DFT results

According to PBEsol+D3, Al<sub>3</sub>BP<sub>4</sub> [P-4m2] has a theoretical minimum direct energy gap of 0.922 eV.

According to mBEEF, LaLuCN<sub>2</sub>O<sub>2</sub> [P3m1] has a mean atomic volume of 14.9 Å³ per atom.

At the PET-OMAD-S (machine-learned potential) level, normal spinel magnesium aluminate (-1% biaxial strain in the (110) plane) shows a mean atomic volume of 9.4 Å³ per atom. As measured, unstrained MgAl2O4 (Fd-3m) has a volume of 9.87 Å³/atom (diffraction).

At the DFT-PBEsol level, vacancy-ordered double perovskite cesium tellurium bromide shows a hole effective mass (harmonic mean over directions) of 1.497 m₀.

According to DFT-r2SCAN, In<sub>6</sub>PSb<sub>5</sub> [P3m1] has a mean atomic volume of 33.6 Å³ per atom.

According to DFT-r2SCAN, Sc<sub>6</sub>Sn<sub>2</sub>O [P-3m1] has an E<sub>form</sub> of -1.16 eV/atom.

At the DFT-r2SCAN level, MgCu<sub>2</sub>SiSe<sub>4</sub> [Pmn2<sub>1</sub>] (+4.5% shear strain between [010] and [100]) (remark: without LO-TO splitting) shows a highest Γ-point phonon frequency of 414 cm^-1.

According to PET-MAD-S 1.6 (machine-learned potential), Cs<sub>5</sub>F<sub>4</sub>Br [C2/m] has a bulk modulus K of 17 GPa.

According to DFT-r2SCAN, Ga<sub>2</sub>Al<sub>2</sub>PSb<sub>3</sub> [Cm] has a m<sub>e</sub>* of 0.13 m₀.

At the GAM level, Y<sub>6</sub>InSnC<sub>2</sub> [Fm-3m] shows an E<sub>form</sub> of -0.26 eV/atom.

According to DFT-r2SCAN, SrMgYWO<sub>6</sub> [Cm] (on the lattice of CaMgYWO6) has a lowest zone-center optical phonon frequency (negative if imaginary) of 114.6 cm^-1.

At the DFT (LDA) level, SiAsH [R3m] shows an E<sub>form</sub> of -0.03 eV/atom.

According to PET-OMAD-S (machine-learned potential), Ti<sub>4</sub>ZnInC<sub>2</sub> [P-6m2] (remark: without LO-TO splitting) has a highest Γ-point phonon frequency of 656 cm^-1.

At the DFT-HSE06 level, titanium orthosilicate (TiSiO<sub>4</sub>) [I-4m2] shows a theoretical minimum direct energy gap of 4.039 eV.

At the DFT-HSE06 level, Sc<sub>6</sub>Al<sub>2</sub>NO [Fm-3m] shows a theoretical bandgap of 0.00 eV.

According to Stillinger-Weber (force field), Hg<sub>7</sub>Se<sub>6</sub>Te [R3m] (at 1 GPa) (remark: without LO-TO splitting) has a highest Γ-point phonon frequency of 218 cm^-1.